Calculated properties

Q: What does DFT-LDA give for Fe3Ge in Pm-3m (+1.6% biaxial strain in the (001) plane, other dimensions held)?
A: The DOS within ~0.2 eV of EF is 0.965 states/eV per atom, the average electron speed at the Fermi level is 2.175 10⁵ m/s, the spin polarization around the Fermi energy is -63.51 % and the maximum local spin moment is 2.195 μ_B.
Experiment gives unstrained Fe3Ge (Pm-3m) an ordered moment of 2.2 μB (for Fe, magnetization and Mossbauer spectroscopy).

Task: estimate the HSE06 hybrid DFT result for Y2Ga2AlN5 in R3m.
Answer: calculated bandgap energy 2.59 eV

Q: What does DFT (PBEsol) give for YAgSi in P-62m?
A: The heat of formation is -0.68 eV atom⁻¹.

Q: What does SOGGA give for SnMnSr2O6 in I4/m (constrained to the Sr2TiSnO6 lattice)?
A: The total magnetic moment per atom is 0.30 μB per atom.

Task: estimate the DFT (PBEsol) result for LaGdO2 in C2/m.
Answer: volume per atom 15.3 Å^3/atom

Q: What does r2SCAN meta-GGA give for Al4W2Nb5Ti in I4mm ([110]–[001] shear strain: +1.2%)?
A: The DOS within ~0.4 eV of EF is 0.679 states/eV per atom, the E(ε) − E(0) is 0.509 meV/atom and the shear stress is 0.838 GPa.

Task: estimate the BLYP result for CdLa2Si in Fm-3m.
Answer: lowest optical phonon frequency at Γ (imaginary shown as negative) 108.4 cm^-1

Task: estimate the B3LYP result for TiCdSeO6 in P312 (constrained to the CdTiTeO6 lattice) (remark: without LO-TO splitting).
Answer: highest Γ-point phonon frequency 662 cm^-1

Task: estimate the DFT (PBEsol) result for WZnN2 in P63/mmc.
Answer: calculated Eg (direct) 1.589 eV

Task: estimate the AM05 result for AlMn2Mo in Fm-3m.
Answer: heat of formation -0.21 eV atom⁻¹

Task: estimate the DFT-LDA result for SnGaAg2Sr in Imm2 (remark: doubtful: it includes the strain energy of another functional's geometry).
Answer: heat of formation -0.37 eV atom⁻¹

Task: estimate the DFT (PBEsol) result for Y2ZrO3 in I4/mmm.
Answer: elastic stiffness constant C44 30.08 GPa, Poisson's ratio (Hill) 0.337, longitudinal sound velocity vl (polycrystalline) 6.044 km s⁻¹, polycrystalline transverse sound velocity 2.998 km s⁻¹ and θD^el 427.1 K

Q: What does DFT (PBEsol) give for VAgBaRbSe4 in I-4?
A: The elastic stiffness constant C44 is 3.39 GPa and the maximum local spin moment is 0.957 μ_B.

Task: estimate the r2SCAN meta-GGA result for Pb2KRbS3 in Cm.
Answer: mean high-frequency relative permittivity 5.659 and mean long-wavelength refractive index 2.379

Task: estimate the mBJ result for Be4CdS5 in I-4m2.
Answer: calculated bandgap energy 3.98 eV

Q: What does HSE06 hybrid DFT give for cubic Cs2NaAlF6 in Fm-3m (+2% biaxial strain in the (001) plane, other dimensions held)?
A: The lowest optical phonon frequency at Γ (imaginary shown as negative) is 74.79 cm^-1.

Q: What does PET-MAD-S 1.6 (machine-learned potential) give for D022 Pd3Ta (uniaxially strained by +1.2% along [100])?
A: The lowest optical phonon frequency at Γ (imaginary shown as negative) is 117.3 cm^-1.

Task: estimate the optB88-vdW result for SnHf2S2Se4 in P3m1.
Answer: volume per atom 24.9 Å^3/atom

Task: estimate the DFT (PBEsol) result for Al2CoLaAg in P4/mmm (constrained to the MgLaCoAl2 lattice).
Answer: DOS within ~0.2 eV of EF 0.676 states/eV per atom and maximum local spin moment 0.000 μ_B

Task: estimate the optB86b-vdW result for VBaF6 in R-3m.
Answer: total magnetic moment per atom 0.12 μB per atom

Q: What does PET-OMAD-S+D3(BJ) (machine-learned potential) give for ordered Mg0.5Hg0.5S in R-3m?
A: The volume per atom is 22.6 Å^3/atom.

Task: estimate the r2SCAN meta-GGA result for ordered Hf0.75Ti0.25N in P4/mmm.
Answer: heat of formation -1.88 eV atom⁻¹

Task: estimate the r2SCAN+rVV10 result for Be2PN3 in Cmc21.
Answer: calculated bandgap energy 5.53 eV

Q: What does DFT (PBEsol) give for HfZrRu2Sb2 in P-4m2 (+2.4% uniaxial strain along [110])?
A: The lowest optical phonon frequency at Γ (imaginary shown as negative) is 88.76 cm^-1.